{"compound": "PbHfS3", "space_group": "Pm-3m", "method": "DFT (r2SCAN)", "density ρ [g/cc]": 6.641, "mean nearest-neighbour distance [Å]": 2.674, "unit-cell parameter a [Å]": 4.939, "⟨d⟩ from the Hf site to its 6 NNs [Å]": 2.470, "measured": "PbHfS3 (orthorhombic, Pnma): density = 6.84 g/cm³ (X-ray density)"}
{"compound": "BiFeO3", "space_group": "R3c, No. 161", "system": "under biaxial strain of +0.5% in the (0001) plane", "method": "LDA+U", "remark": "not the ground state", "largest on-site spin moment [μ_B]": 4.146, "measured": "unstrained BiFeO3 (R3c): ordered moment = 3.8 μB (for Fe, approximate)"}
{"compound": "MoPAs", "space_group": "Cmc2_1, No. 36", "system": "+2.4% [100] uniaxial strain", "method": "DFT (r2SCAN)", "unit-cell parameter a [Å]": 3.280, "b lattice parameter [Å]": 11.47, "lattice parameter c [Å]": 5.118, "density ρ [g/cc]": 6.965, "mean nearest-neighbour distance [Å]": 2.357, "distance from phosphorus to the closest atom in its first coordination shell [Å]": 2.288}
{"compound": "forsterite (Mg2SiO4)", "space_group": "Pnma", "system": "at 7.5 GPa", "method": "DFT (r2SCAN)", "mean atomic volume [Å^3/atom]": 9.8, "measured": "Mg2SiO4 (Pnma) at ambient pressure: volume = 10.33 Å³/atom (298 K, diffraction)"}
{"compound": "zinc-blende CuCl", "system": "under biaxial strain of +0.75% in the (110) plane", "method": "DFT (PBEsol)", "frequency of the lowest Γ-point optical mode (negative values denote imaginary frequencies) [cm^-1]": 177.9}
{"compound": "WTiO4", "space_group": "Cmmm", "method": "DFT (PBEsol)", "mean atomic volume [Å^3/atom]": 10.8}
{"compound": "ordered Hf0.5Zr0.5O2", "space_group": "Pc, No. 7", "method": "DFT (PBE)", "smallest separation between any zirconium atom and another atom [Å]": 2.047}
{"compound": "ordered Hf0.5Zr0.5S2", "system": "sheet, +0.8% uniaxial strain along the shortest lattice vector", "method": "DFT (PBEsol)", "electron affinity χ [eV]": 5.31}
{"compound": "Li2MgIn", "space_group": "Fm-3m, No. 225", "method": "PBEsol+D3(BJ)", "heat of formation [eV atom⁻¹]": -0.29}
{"compound": "ZrSnS4", "system": "sheet", "method": "HSE03", "computed band gap [eV]": 0.90}
{"compound": "rhombohedral Al4C3", "space_group": "R-3m", "system": "+3% uniaxial strain along [0001]", "method": "DFT (PBEsol)", "mean transverse strain ε_trans [%]": -0.336}
{"compound": "GeZrO4", "space_group": "P-4m2, No. 115", "method": "DFT (PBEsol)", "heat of formation [eV atom⁻¹]": -2.42}
{"compound": "Ga4BAs5", "space_group": "R3m, No. 160", "method": "PET-OMAD-S (machine-learned potential)", "frequency of the lowest Γ-point optical mode (negative values denote imaginary frequencies) [cm^-1]": 44.10}
{"compound": "Cd5ZnS2Se4", "space_group": "P3m1, No. 156", "method": "PBE+D3", "mean atomic volume [Å^3/atom]": 26.1}
{"compound": "HfW2Ge3Si3", "space_group": "I4mm, No. 107", "method": "PET-OMat-S (machine-learned potential)", "remark": "without LO-TO splitting", "highest-frequency Γ mode without LO–TO splitting [cm^-1]": 388}
{"compound": "NbMoS4", "space_group": "P-6m2, No. 187", "system": "+1% [11-20] uniaxial strain", "method": "DFT (LDA)", "density of states within about 0.2 eV of the Fermi energy [states/eV per atom]": 0.437}
{"compound": "PbAl2ZrO6", "space_group": "I-42m", "method": "SevenNet-l3i5 (machine-learned potential)", "frequency of the lowest Γ-point optical mode (negative values denote imaginary frequencies) [cm^-1]": -209.5}
{"compound": "AuNi6Al", "space_group": "P4/mmm, No. 123", "method": "EAM (force field)", "Voigt–Reuss–Hill shear modulus [GPa]": 45.83, "Young's modulus (Voigt–Reuss–Hill average) [GPa]": 122.5, "elastic stiffness c11 [GPa]": 158.8, "elastic stiffness c12 [GPa]": 107.9, "elastic stiffness c13 [GPa]": 108.0, "elastic stiffness c33 [GPa]": 159.3}
{"compound": "Sc2YInN4", "space_group": "Pmm2, No. 25", "method": "DFT (r2SCAN)", "computed minimum vertical band gap [eV]": 1.171}
{"compound": "HfSiO4", "space_group": "F-43m, No. 216", "system": "-2.4% [111] uniaxial strain", "method": "DFT (PBEsol)", "energy relative to the unstrained structure [meV per atom]": 3.361, "uniaxial stress σ (positive in tension) [GPa]": -1.812}
{"compound": "Hf2MoN3", "space_group": "P-3m1, No. 164", "method": "LAK", "density of states within about 0.2 eV of the Fermi energy [states/eV per atom]": 0.428}
{"compound": "GeSiO4", "space_group": "Cmmm", "system": "+1% uniaxial strain along [010]", "method": "DFT (LDA)", "remark": "doubtful: it includes the strain energy of another functional's geometry", "energy relative to the unstrained structure [meV per atom]": 4.110}
{"compound": "delta-MoN", "space_group": "P63mc", "system": "+2% biaxial strain in the (0001) plane", "method": "DFT (LDA)", "perpendicular strain ε_⊥ along the (0001) normal [%]": -1.257}
{"compound": "ordered In0.5Ga0.5P0.5As0.5", "space_group": "P3m1, No. 156", "system": "under biaxial strain of +0.5% in the (11-20) plane", "method": "DFT (PBEsol)", "frequency of the lowest Γ-point optical mode (negative values denote imaginary frequencies) [cm^-1]": 52.58}
{"compound": "PbSi5", "space_group": "P3m1, No. 156", "method": "DFT (r2SCAN)", "heat of formation [eV atom⁻¹]": 0.23}
{"compound": "Si3C2Ge", "space_group": "Cm", "method": "DFT (PBEsol)", "distance from silicon to the closest atom in its first coordination shell [Å]": 1.879, "distance from Si to its farthest first-shell neighbor [Å]": 2.293}
{"compound": "Sr2HfSnO6", "space_group": "C2/m, No. 12", "system": "pressure: 1.5 GPa", "method": "PBE+rVV10L", "computed band gap [eV]": 3.92}
{"compound": "MgCr4O8", "space_group": "F-43m, No. 216", "method": "PET-OMat-S (machine-learned potential)", "mean atomic volume [Å^3/atom]": 11.5}
{"compound": "Mn2As", "space_group": "P4/nmm", "system": "spins ferromagnetic", "method": "DFT (PBEsol)", "remark": "doubtful", "heat of formation [eV atom⁻¹]": -0.13}
{"compound": "Be", "space_group": "P6_3/mmc, No. 194", "system": "under biaxial strain of -1.6% in the (0001) plane", "method": "optB86b-vdW", "mean atomic volume [Å^3/atom]": 7.8, "measured": "unstrained Be (P63/mmc): volume = 8.11 Å³/atom (diffraction)"}
{"compound": "omega-WB2", "system": "under biaxial strain of -0.8% in the (10-10) plane", "method": "DFT (r2SCAN)", "mean atomic volume [Å^3/atom]": 9.0, "measured": "unstrained WB2 (P63/mmc): volume = 8.91 Å³/atom (diffraction)"}
{"compound": "Cs2SiF6", "space_group": "Fm-3m, No. 225", "system": "cell parameters taken from Cs2GeF6", "method": "BLYP", "CBM effective mass [m_0]": 0.51}